Boltzmann equation in r2SCAN predicts that Sc3BO6 [No. 36] has a wave-like tunneling fraction of the lattice thermal conductivity at 300 K from the Boltzmann transport equation with r2SCAN of 10.66 %, an average frequency-normalised phonon broadening at 300 K at the r2SCAN level of 1.7 % and an average lattice thermal conductivity at 300 K from the Boltzmann transport equation with r2SCAN of 5.91 W m-1 K-1.
Boltzmann equation in r2SCAN predicts that Tl5SbO5 [No. 36] has a wave-like tunneling fraction of the lattice thermal conductivity at 300 K from the Boltzmann transport equation with r2SCAN of 56.39 % and an average frequency-normalised phonon broadening at 300 K at the r2SCAN level of 6.4 %.
Boltzmann equation in r2SCAN gives Sr6ScAl(BO3)6 [No. 148] a wave-like tunneling fraction of the lattice thermal conductivity at 300 K from the Boltzmann transport equation with r2SCAN of 14.01 %, a ratio of maximum to minimum directional lattice thermal conductivity at 300 K from the Boltzmann transport equation with the r2SCAN functional of 1.32, a r2SCAN phonon thermal conductivity κph in the direction of poorest heat conduction at 300 K of 2.63 W m-1 K-1, a mean relative phonon linewidth at 300 K (BTE, r2SCAN) of 1.99 % and an average lattice thermal conductivity at 300 K from the Boltzmann transport equation with r2SCAN of 2.91 W m-1 K-1.
Boltzmann equation in r2SCAN+rVV10 predicts that tetragonal TlSe has a wave-like tunneling fraction of the lattice thermal conductivity at 300 K from the Boltzmann transport equation with r2SCAN of 13.80 %, a ratio of maximum to minimum directional lattice thermal conductivity at 300 K from the Boltzmann transport equation with the r2SCAN functional of 2.52, a lattice thermal conductivity along the least conductive direction at 300 K (BTE, r2SCAN) of 0.37 W m-1 K-1, a mean relative phonon linewidth at 300 K (BTE, r2SCAN) of 7.07 %, an average lattice thermal conductivity at 300 K from the Boltzmann transport equation with r2SCAN of 0.56 W m-1 K-1 and a mean phonon thermal conductivity κph at 300 K and 20 nm grain size calculated using r2SCAN with van der Waals corrections of 0.432 W m-1 K-1. Measurements on TlSe (I4/mcm) find a thermal conductivity of 0.5 W/(m K) (300 K).
Boltzmann equation in r2SCAN gives 24R-SiC [R3m] a wave-like tunneling fraction of the lattice thermal conductivity at 300 K from the Boltzmann transport equation with r2SCAN of 0.00 %, a ratio of maximum to minimum directional lattice thermal conductivity at 300 K from the Boltzmann transport equation with the r2SCAN functional of 1.34, a lattice thermal conductivity along the least conductive direction at 300 K (BTE, r2SCAN) of 307.12 W m-1 K-1, an average frequency-normalised phonon broadening at 300 K at the r2SCAN level of 0.1 % and an isotropic average of the lattice thermal conductivity at 300 K at the r2SCAN level of 377.23 W m-1 K-1. As measured, SiC (phase not stated) has a thermal conductivity of 4.9 W/(cm K) (300 K).
Boltzmann equation in r2SCAN gives Y5CuTe4 [I4/m] a wave-like tunneling fraction of the lattice thermal conductivity at 300 K from the Boltzmann transport equation with r2SCAN of 3.51 % and an average frequency-normalised phonon broadening at 300 K at the r2SCAN level of 1.4 %.
Boltzmann equation in r2SCAN predicts that CaTm2Te4 [No. 10] has a wave-like tunneling fraction of the lattice thermal conductivity at 300 K from the Boltzmann transport equation with r2SCAN of 3.05 %, a ratio of maximum to minimum directional lattice thermal conductivity at 300 K from the Boltzmann transport equation with the r2SCAN functional of 2.29, a lattice thermal conductivity along the least conductive direction at 300 K (BTE, r2SCAN) of 1.60 W m-1 K-1, an average frequency-normalised phonon broadening at 300 K at the r2SCAN level of 1.3 % and an isotropic average of the lattice thermal conductivity at 300 K at the r2SCAN level of 2.77 W m-1 K-1.
Boltzmann equation in r2SCAN gives MgCr2Se4 [Fd-3m] a wave-like tunneling fraction of the lattice thermal conductivity at 300 K from the Boltzmann transport equation with r2SCAN of 1.96 % and a mean relative phonon linewidth at 300 K (BTE, r2SCAN) of 0.53 %.